Crystal; Space group; Functional; Result; lab value
Ba4BiSbO; #107; r2SCAN+rVV10; energy separation between the two highest valence bands 0.00 eV; -
CuMgSi4O10; #130; r2SCAN+U; on-site magnetic moment m_Cu 0.74 μ_B; -
C6H13NO4; #13; r2SCAN+rVV10; V/N 9.0 Å³ per atom; volume = 9.75 Å³/atom (298 K, diffraction)
Ca5Ag4Sn; #123; DFT (r2SCAN); "interband imaginary permittivity ε″ at 0.5 eV 53; interband imaginary permittivity ε″ at 0.75 eV 18; interband imaginary permittivity ε″ at 1 eV 15; interband imaginary permittivity ε″ at 1.25 eV 14; interband imaginary permittivity ε″ at 1.5 eV 9.9; interband imaginary permittivity ε″ at 2 eV 6.0"; -
La2Cu2Ag; Cmmm; DFT (r2SCAN); bulk modulus K 58 GPa; -
Na2TiSe3; #11; r2SCAN + spin-orbit coupling; Eg (r2SCAN+SOC) 0.76 eV; -
Pu2Hf2O5S2; #139; hybrid DFT (HSE06); theoretical minimum direct band gap 1.00 eV; -
Fe6Rh5Pd; #71; DFT (r2SCAN); V/N 13.5 Å³ per atom; -
C14H10Cl2Cu2N4; #14; r2SCAN+rVV10; c-axis hole effective mass 17 m₀; -
Cs3AgCd2Br8; P-3m1; r2SCAN+rVV10 shifted to the HSE06 gap; "long-wavelength refractive index 1.81; optical dielectric constant 3.28; n(589 nm) 1.86; long-wavelength Δn 0.046; birefringence Δn at 589 nm 0.044; νd 22"; -
Hf6InSb2; #189; DFT (r2SCAN); "Hf 5d electron count per atom (filled states) 3.1; occupied Hf 5d band center relative to the Fermi level -1.90 eV; In 5s electron count per atom (filled states) 1.1; occupied In 5s band center relative to the Fermi level -6.70 eV; In 5p electron count per atom (filled states) 2.6; occupied In 5p band center relative to the Fermi level -2.63 eV"; -
SrPuGe; #129; DFT (r2SCAN); formation energy per atom -0.62 eV/atom; -
Y6Sn2SbTe3; #12; r2SCAN+rVV10; V/N 29.7 Å³ per atom; -
Li5AlCl8; #65; hybrid DFT (HSE06); "theoretical minimum direct band gap 6.83 eV; theoretical fundamental gap including spin–orbit effects 6.77 eV"; -
manganese(III) metaphosphate (MnP3O9); #2; r2SCAN+U; "nearest-neighbour bond length d(P–O) 1.45 Å; nearest-neighbour bond length d(Mn–O) 1.87 Å"; -
SrAsSe3; #14; r2SCAN+rVV10; "mn* at 24° to the bc-plane normal 0.75 m₀; conduction-band effective mass along b 4.4 m₀; effective mass mn* for electrons 4° away from [10−1] 9.1 m₀"; -
Rb2AgSbS4; #14; r2SCAN+rVV10; "Bader volume averaged over Rb sites 27.3 Å3; Bader volume averaged over Ag sites 23.7 Å3; Bader volume averaged over Sb sites 18.9 Å3; Bader volume averaged over S sites 32.4 Å3"; -
Cs3InO3; #12; hybrid DFT (HSE06); "theoretical minimum direct band gap 3.70 eV; theoretical fundamental gap including spin–orbit effects 3.68 eV"; -
Ca2PtAu3Sn4; #115; DFT (r2SCAN); "Ca-site Vzz 0.48 ×10²¹ V/m²; quadrupole asymmetry parameter for calcium 0.78; absolute value of the nuclear quadrupole coupling constant of calcium 0.473 MHz; position of the highest-frequency peak in the calcium NQR spectrum 0.095 MHz"; -
Bi3CuO6; #10; DFT (r2SCAN); "nearest-neighbour bond length d(Cu–O) 1.84 Å; nearest-neighbour bond length d(Bi–O) 2.23 Å"; -
MgIn3; #221; DFT (r2SCAN); "elastic constant C11 64.0 GPa; elastic constant C12 36.4 GPa; elastic constant C44 10.0 GPa"; -
LaAu4Sb; F-43m; DFT (r2SCAN); "average partial charge on lanthanum by Bader partitioning 1.73 e; average partial charge on gold by Bader partitioning -0.37 e; average partial charge on antimony by Bader partitioning -0.24 e"; -
KLaMgS3; Pnma; r2SCAN+rVV10; V/N 25.0 Å³ per atom; -
SrAg4Au; #216; DFT (r2SCAN); "reflectance (λ = 450 nm) 57 %; reflectance (λ = 550 nm) 64 %; reflectance (λ = 633 nm) 69 %; reflectance (λ = 650 nm) 69 %"; -